Formula  Space group  System  Theory  Bulk modulus B_0 [GPa]  experiment
bismuth copper selenium oxide (BiCuOSe)  P4/nmm  -  vdW-DF-cx  87  bulk modulus = 83 GPa (powder, synchrotron XRD in diamond anvil cell)
δ-dinickel silicide  -  -  vdW-DF-cx  210  bulk modulus = 147 GPa (orthorhombic Pbnm, x-ray diffraction)
1T-titanium(IV) selenide  -  -  AM05  19  -
hcp Tc  P63/mmc  -  AM05  329  bulk modulus = 278 GPa (hcp, polycrystal, 298 K)
ZrB12  Fm-3m  -  PET-OMat, Reuss's bound at 300 K, on a structure that the potential relaxed and DFT didn't  231  bulk modulus = 234 GPa (from elastic constants measured at low temperature)
chalcopyrite copper aluminium disulphide  -  -  vdW-DF3-opt2  85  bulk modulus = 94 GPa (chalcopyrite)
La3S4  I-43d  -  HSE06  84  bulk modulus = 71.3 GPa (experimental value quoted in Table 1)
rocksalt ytterbium(II) sulfide  -  -  PET-OMat, Reuss's bound at 300 K, on a structure that the potential relaxed and DFT didn't  99  bulk modulus = 74 GPa
TbIG (Tb₃Fe₅O₁₂)  Ia-3d  -  vdW-DF2  139  -
B1 lithium chloride  -  -  vdW-DF-cx  34  bulk modulus = 31.53 GPa (298 K, adiabatic)
2H-stannic sulfide  -  -  SCAN  30  bulk modulus = 27.9 GPa
blue gold (AuIn₂)  -  -  LDA  77  -
rhombohedral elemental bismuth  R-3m  -  revPBE, Reuss's bound, as under hydrostatic pressure  19  bulk modulus = 33 GPa (298 K)
CeRhIn₅  P4/mmm  -  r2SCAN+D4  77  bulk modulus = 78.2 GPa (tetragonal HoCoGa5 type, powder, 10 K, high-pressure x-ray diffraction)
trichromium silicide (Cr₃Si)  Pm-3n  -  PBEsol  268  -
geikielite (magnesium titanium trioxide)  R-3  -  r2SCAN+rVV10, under hydrostatic pressure  181  bulk modulus = 161 GPa (single crystal, high-pressure single-crystal X-ray diffraction)
chalcopyrite copper thiogallate  -  -  AM05  85  bulk modulus = 96 GPa
rhombohedral dibismuth triselenide  -  -  revPBE+D3  44  bulk modulus = 53 GPa (rhombohedral tetradymite, 300 K, high-pressure powder XRD)
YAB (yttrium aluminium borate)  -  -  r2SCAN+D3  209  -
FeV2O4  Fd-3m  -  optB88-vdW  189  -
cubic scandium(III) fluoride  -  -  PBE+D3  92  bulk modulus = 60 GPa (powder, high-pressure diffraction in silicone oil)
rock-salt BaS  Fm-3m  -  PET-OMAD, Reuss's bound at 300 K, on a structure that the potential relaxed and DFT didn't  42  bulk modulus = 55.1 GPa (high-pressure X-ray diffraction)
lithium metagallate (LiGaO₂)  Pna2₁  -  r2SCAN+D3  99  -
rhodium triarsenide (RhAs₃)  Im-3  -  rev-vdW-DF2  120  bulk modulus = 130 GPa (skutterudite)
GaV₄S₈  F-43m  -  r2SCAN+rVV10  86  bulk modulus = 116.3 GPa (single crystal, 295 K, single-crystal synchrotron X-ray diffraction in a diamond anvil cell)
bunsenite (nickelous oxide)  -  -  PBE+U  181  bulk modulus = 196 GPa (NaCl type, mean cation polyhedral modulus, equals crystal's by symmetry)
CeCoIn5  P4/mmm  -  r2SCAN+D4  68  bulk modulus = 78.2 GPa (tetragonal HoCoGa5 type, powder, 295 K, high-pressure x-ray diffraction)
rock-salt SmTe  Fm-3m  4f electrons in the valence  PBE0  34  bulk modulus = 40 GPa (298 K)
otavite (CdCO3)  R-3c  -  PBE, Reuss's bound, as under hydrostatic pressure  84  bulk modulus = 98 GPa (powder, 295 K, X-ray P-V data to 7.3 GPa)
Cr3C2  Pnma  -  HSEsol  234  bulk modulus = 319 GPa (polycrystal, ultrasonic interferometry)
hcp zinc metal  -  -  vdW-DF-cx  78  bulk modulus = 70 GPa (hexagonal)
Ca4Al6WO16  I-43m  -  BEEF-vdW  80  Ca4Al6WO16 (sodalite type): bulk modulus = 59 GPa